Computed values

DFT-LDA run on Ca2NH(10-10) slab (P-3m1), thickness t = 6.0 Å finished: valence band maximum below the vacuum level = 3.82 eV
DFT (PBEsol) run on cubic RuTe2(001) slab, thickness t = 9.6 Å finished: valence band maximum below the vacuum level = 4.81 eV
DFT (PBEsol) run on Ba2AgSb(110) slab (Fm-3m), thickness t = 8.7 Å finished: valence band maximum below the vacuum level = 2.92 eV
MS2 run on 4H-Ge(0001) slab (P63/mmc), 20.0 Å film with H-terminated surfaces finished: valence band maximum below the vacuum level = 4.52 eV
DFT (PBE) run on InGaNAs(11-20) slab (R3m), thickness t = 5.7 Å finished: valence band maximum below the vacuum level = 4.98 eV
DFT (PBEsol) run on HfTiO4, (100) film, about 8 Å thick finished: valence band maximum below the vacuum level = 6.89 eV
HSE06@PBE run on α-HGaO2 (Pnma), (010) surface, 6.0 Å film finished: valence band maximum below the vacuum level = 8.77 eV
HSE06@PBE run on In3P2As(100) slab (Imm2), thickness t = 8.3 Å finished: valence band maximum below the vacuum level = 5.47 eV
r2SCAN+D3(BJ) run on In3NAs2(11-20) slab (P3m1), thickness t = 8.1 Å finished: valence band maximum below the vacuum level = 5.23 eV
hybrid DFT (HSE06) run on BiSbS3 (R3m), sheet, 1 layer (remark: doubtful) finished: valence band maximum below the vacuum level = 6.44 eV
HSE06@PBE run on WMoS3Se (Cm), 2D form, number of layers: 1 (remark: doubtful) finished: valence band maximum below the vacuum level = 6.04 eV
PBE+D3 run on Bi2InSbTe6 (Cm), sheet, 2 layers (remark: doubtful) finished: valence band maximum below the vacuum level = 4.82 eV
DFT (r2SCAN) run on InGaSeTe (P3m1), sheet, 1 layer (remark: doubtful) finished: valence band maximum below the vacuum level = 5.66 eV
DFT-LDA run on B4 ZnO(10-10) slab, thickness t = 8.5 Å finished: valence band maximum below the vacuum level = 6.17 eV [experimental value: ionisation energy 7.82 eV ((10-10) face)]
PBEsol+D3(BJ) run on Al4TeSeS2, 2D form (remark: doubtful) finished: valence band maximum below the vacuum level = 5.47 eV
DFT (r2SCAN) run on InGa2As3(010) slab (Imm2), thickness t = 18.7 Å finished: valence band maximum below the vacuum level = 5.13 eV
rev-vdW-DF2 run on α-SnS (Pnma), sheet, 2 layers finished: valence band maximum below the vacuum level = 4.61 eV [experimental value: SnS (Pnma): ionisation energy 4.71 eV (single crystal, 300 K, XPS)]
DFT (r2SCAN) run on wurtzite MgO(11-20) slab, thickness t = 9.9 Å finished: valence band maximum below the vacuum level = 5.87 eV [experimental value: MgO (Fm-3m): ionisation energy 6.7 eV (MIES)]
BLYP run on SnSiGe2(10-10) slab (P63mc), 14.3 Å film with H-terminated surfaces finished: valence band maximum below the vacuum level = 4.06 eV
LDA+SOC run on PtSTe, 2D form (remark: doubtful) finished: valence band maximum below the vacuum level = 4.86 eV
DFT (r2SCAN) run on WSeTe, neutral Se vacancy in a sheet, 36-atom cell (remark: doubtful) finished: valence band maximum below the vacuum level = 5.48 eV
DFT (PBEsol) run on Ga3AlP2As2(010) slab (Cm), thickness t = 7.9 Å finished: valence band maximum below the vacuum level = 5.26 eV
HSE06@PBE run on Sr2PdO3(001) slab (Immm), thickness t = 6.4 Å finished: valence band maximum below the vacuum level = 4.17 eV
PBE+D3(BJ) run on MoSeTe (P63mc), 2D form, 3 layers thick (remark: doubtful) finished: valence band maximum below the vacuum level = 5.43 eV